DFT results

| crystal | symmetry | system | expt. | functional | remark | result |
|---|---|---|---|---|---|---|
| ordered Ba$_{0.5}$Ca$_{0.5}$TiO$_{3}$ | P4/mmm | uniaxially strained by +1.6% along [110] | - | LAK | - | computed smallest direct gap 2.600 eV |
| Ti$_{3}$C$_{2}$Ta | P6$_{3}$/mmc | - | - | PET-OMat-S (machine-learned potential) | - | shear modulus (Hill average) 57.35 GPa; Young's modulus (Hill average) 154.7 GPa; elastic constant C11 300.7 GPa; elastic constant C12 156.7 GPa; elastic constant C13 92.37 GPa; elastic constant C33 264.3 GPa |
| LaLuAl2O6 | R32 | -2.4% biaxial strain in the (0001) plane | - | HSE06@PBE | - | computed smallest direct gap 6.772 eV |
| PtNi$_{2}$GeSi$_{2}$ | Pm | - | - | PET-OMat-S (machine-learned potential) | - | volume 13.3 Å³ per atom |
| HfSnS$_{2}$Se$_{2}$ | P3m1 | -1.5% equibiaxial strain in (0001) | - | PBE+D3(BJ) | - | volume 23.1 Å³ per atom |
| Re3MoO12 | P4/mmm | - | - | r2SCAN meta-GGA | - | density 6.632 g/cm³; mean distance to the nearest neighbour 1.866 Å; lattice constant a 5.312 Å; lattice constant c 7.511 Å; mean distance from the Re site to its 5 nearest neighbours 1.869 Å |
| InSbNi$_{2}$O$_{6}$ | R3 | -2% equibiaxial strain in (0001) | - | DFT (PBEsol) | - | magnetic moment 0.00 μB per atom |
| ZnO | F-43m | +2% biaxial strain in the (111) plane, other dimensions held | ZnO (P63mc): highest zone-centre phonon = 552 cm⁻¹ (the silent B1 mode, at 10 K, by inelastic neutron scattering, on a single crystal) | RPBE | without LO-TO splitting | highest zone-center phonon 321 cm⁻¹ |
| ordered Cd$_{0.5}$Zn$_{0.5}$Te | P3m1 | - | - | r2SCAN meta-GGA | - | hole mass (harmonic mean over directions) 0.305 m_e |
| TiWO5 | I4mm | at 12 GPa | - | HSE06 hybrid DFT | - | computed band gap 2.25 eV |
| Sc$_{2}$AlP$_{3}$ | P$\bar{6}$m2 | - | - | DFT (PBEsol) | - | lattice constant a 3.648 Å; lattice constant c 9.275 Å; density 3.260 g/cm³; mean distance to the nearest neighbour 2.600 Å; shortest distance from Sc to its first shell of neighbours 2.624 Å; longest distance from Sc to its first shell of neighbours 2.646 Å |
| Ga$_{2}$S$_{2}$Te | I4$_{1}$md | - | - | DFT (PBE) | - | lowest optical phonon at the zone centre (negative if imaginary) 45.59 cm⁻¹; mean electronic relative permittivity 6.301; long-wavelength refractive index (mean over directions) 2.510; birefringence (extraordinary less ordinary index) -0.107 |